Calculated properties

Experiment gives Ca2N (R-3m) a volume of 24.02 Å³/atom (298 K, diffraction). With DFT-PBEsol, we obtain for Ca₂N (R3̄m) a volume of 23.2 Å³/atom.
Calculations on Ni₂CuAl₃ (Cmmm) with DFT-PBEsol yield a volume of 12.1 Å³/atom.
With CHGNet 0.3.0+D3(BJ) (machine-learned potential), we obtain for 4H-SnS₂ a volume of 22.5 Å³/atom.
With DFT-r2SCAN, we obtain for LuScAlN₃ (Imm2) a volume of 11.2 Å³/atom.
With SevenNet-0 (machine-learned potential), we obtain for LaCeB₄C₄ (P4/m) a volume of 11.2 Å³/atom.
With PBEsol+U, we obtain for HfTi2ZrO8 (P422) a volume of 10.4 Å³/atom.
With PET-OMat-S+D3(BJ) (machine-learned potential), we obtain for CuAu-ordered In₀.₅Ga₀.₅Sb a volume of 31.8 Å³/atom.
With GFN1-xTB (tight binding), we obtain for ordered InAs₀.₅P₀.₅ (P4̄m2) a volume of 27.3 Å³/atom.
Experimentally, MgTiO3 (R-3) has a volume of 10.25 Å³/atom (diffraction). Calculations on geikielite (MgTiO₃) (R3̄) with DFT (LDA) yield a volume of 9.9 Å³/atom.
Calculations on GeSi3O8 (C2) with DFT-PBEsol yield a volume of 14.7 Å³/atom.
When SnSe (Fm-3m) is measured, the volume is 27.27 Å³/atom (diffraction). With DFT-PBE, we obtain for rock-salt SnSe (Fm-3m) a volume of 27.7 Å³/atom.
With SevenNet-0+D3(BJ) (machine-learned potential), we obtain for Sb₂AsPO₈ (Pm) a volume of 14.2 Å³/atom.
When HfN (Fm-3m) is measured, the volume is 11.53 Å³/atom (diffraction). Calculations on HfN (P6₃/mmc) with DFT-PBEsol yield a volume of 11.4 Å³/atom.
Calculations on TaWMo (Fmm2) with EAM (force field) yield a volume of 16.4 Å³/atom.
Calculations on ordered Sc₀.₆In₀.₂Al₀.₂N (Imm2) with DFT-r2SCAN yield a volume of 11.1 Å³/atom.
With DFT-PBEsol, we obtain for TiRuO₄ (Cmmm) a volume of 10.4 Å³/atom.
With DFT-r2SCAN, we obtain for BaSr₂Ca₁₅ (C2/m) a volume of 45.6 Å³/atom.
With TPSS, we obtain for InGa5N6 (Pm) a volume of 12.3 Å³/atom.
Calculations on GeLu₂TiO₆ (R3) with DFT (LDA) yield a volume of 12.3 Å³/atom.
Experiment gives LiNbO3 (R-3) a volume of 11.26 Å³/atom (diffraction). With DFT-PBE, we obtain for ilmenite LiNbO₃ a volume of 11.4 Å³/atom.
As measured, Ag2Se (P212121) has a volume of 19.86 Å³/atom (290 K, diffraction). Calculations on Ag₂Se (Fm3̄m) with DFT (LDA) yield a volume of 20.0 Å³/atom.
Calculations on AlGa5As4Sb2 (P1) with PET-OMat-S (machine-learned potential) yield a volume of 25.7 Å³/atom.
With DFT (LDA), we obtain for Sn₃MoO₈ (Immm) a volume of 12.0 Å³/atom.
With MACE-MPA-0 (machine-learned potential), we obtain for AuReO₄ (I4₁/a) a volume of 15.4 Å³/atom.